Computed values

Crystal & Symmetry & System & Method & Result & experiment \\
\hline
SiO$_{2}$ & #180 & +2% [11$\bar{2}$0] uniaxial strain, lateral dimensions fixed & DFT-PBE & theoretical lowest direct band-gap energy E$_{dir}$ 5.643 eV & unstrained SiO2 (P42/mnm): optical gap 8.75 eV (single crystal, 290 K, optical absorption threshold) \\
Be$_{2}$HgCdS$_{4}$ & #156 & uniaxially strained by +1.5% along [0001] & PBE+rVV10L & volume 19.8 A^3/atom & - \\
NiZrSi$_{2}$ & #31 & (001) biaxial strain, ε = +0.5% & MACE-MPA-0 (machine-learned potential) & strain energy E$_{s}$ 0.565 meV atom⁻¹; average in-plane normal stress (+ tensile, − compressive) 1.280 GPa & - \\
CuSeS & Pca21 & - & DFT-PBE & formation enthalpy -0.08 eV per atom & - \\